crystal & space group & case & lab value & functional & remark & E$_{form}$ [eV atom⁻¹] \\
\hline
PtPdGe$_2$ & Pmc2$_1$ & - & - & WC & doubtful: it includes the strain energy of another functional's geometry & -0.44 \\
Ga$_2$AlAs$_3$ & Imm2 & - & - & PET-OMAD-S+D3(BJ) (machine-learned potential) & - & -0.29 \\
niobium diselenide (NbSe$_2$) & P6$_3$/mmc & - & - & PET-OMat-S (machine-learned potential) & doubtful: it includes the strain energy of another functional's geometry & -0.81 \\
Zr$_3$Si$_3$N$_8$ & R3 & - & - & GGA-PBEsol & - & -1.20 \\
Hf$_7$ZrSi$_8$ & C2 & - & - & GGA-PBE & - & -0.83 \\
Ba3NBi & Pm-3m & - & - & PBE+D4 & - & -0.80 \\
FeCo$_8$Se$_8$ & Fm$\bar{3}$m & - & - & GGA-PBE & doubtful: it includes the strain energy of another functional's geometry & -0.23 \\
Ag4Ga4S6TeSe & P1 & - & - & LDA & doubtful: it includes the strain energy of another functional's geometry & -0.46 \\
In$_2$GaAl$_2$P$_5$ & R3m & - & - & r2SCAN+rVV10 & doubtful: it includes the strain energy of another functional's geometry & -0.50 \\
Zr4Co4BiSb3 & P-43m & - & - & GGA-PBE & - & -0.68 \\
Zn$_2$Sn$_2$Se$_3$Te$_3$ & Cm & 2D sheet, number of layers: 1 & - & PBE+D3(BJ) & - & -0.12 \\
Ru$_3$PtO$_8$ & Cmmm & - & - & TPSS & - & -0.90 \\
MgZnSc$_4$Se$_8$ & F$\bar{4}$3m & - & - & PET-OMat-S (machine-learned potential) & - & -1.49 \\
Hf4ZrS10 & C2/m & - & - & LDA & doubtful: it includes the strain energy of another functional's geometry & -1.81 \\
HfZr$_2$N$_3$ & I4/mmm & - & - & GGA-PBE & - & -1.76 \\
silver carbonate (Ag$_2$CO$_3$) & P6$_3$/mmc & - & Ag2CO3 (P21/m): formation enthalpy -505.8 kJ/mol, or -0.8737 eV/atom (powder, 298 K, standard thermochemical value) & r²SCAN & - & -0.77 \\
BaCu$_2$As$_2$ & I4/mmm & - & - & rev-vdW-DF2 & doubtful: it includes the strain energy of another functional's geometry & -0.49 \\
CoCrS2Br2 & Pmm2 & - & - & rev-vdW-DF2 & - & -0.72 \\
ZnCd$_3$O$_4$ & P$\bar{4}$3m & - & - & MACE-MPA-0+D3(BJ) (machine-learned potential) & - & -1.24 \\
TaMoTe$_4$ & - & 2D sheet & - & PBEsol+SOC & doubtful: it includes the strain energy of another functional's geometry & -0.26 \\
Rb2K2SeS4 & Cmm2 & - & - & MACE-MPA-0 (machine-learned potential) & - & -0.67 \\
TiCo$_6$Si$_3$Ge$_3$ & P3m1 & - & - & GGA-PBEsol & - & -0.48 \\
WMoN$_2$ & P$\bar{3}$m1 & - & - & PET-OMAD-S (machine-learned potential) & - & -0.51 \\
rock-salt NaBr & Fm-3m & - & formation enthalpy -361.4 kJ/mol (B1, 298 K) & GGA-PBEsol & - & -1.67 \\
Pb$_2$MoWO$_8$ & I$\bar{4}$ & - & - & WC & doubtful: it includes the strain energy of another functional's geometry & -1.88 \\
L11 NiCu & R$\bar{3}$m & - & - & MACE-MPA-0 (machine-learned potential) & - & 0.02 \\
Hf$_2$TaNbSe$_8$ & - & 2D sheet & - & MS2 & doubtful: it includes the strain energy of another functional's geometry & -1.05 \\
LiAg & I4$_1$/amd & - & - & PET-OMat-S (machine-learned potential) & - & -0.23 \\
tetragonal iron telluride & P4/nmm & - & - & rev-vdW-DF2 & - & -0.04 \\
CdZn$_5$Te$_3$Se$_3$ & Cm & - & - & PET-OMAD-S (machine-learned potential) & - & -0.51 \\
TiWAlSn$_3$ & Cc & - & - & PBEsol+SOC & doubtful: it includes the strain energy of another functional's geometry & -0.05 \\
PbMgO$_2$ & P4/nmm & - & - & GGA-PBE & - & -1.60 \\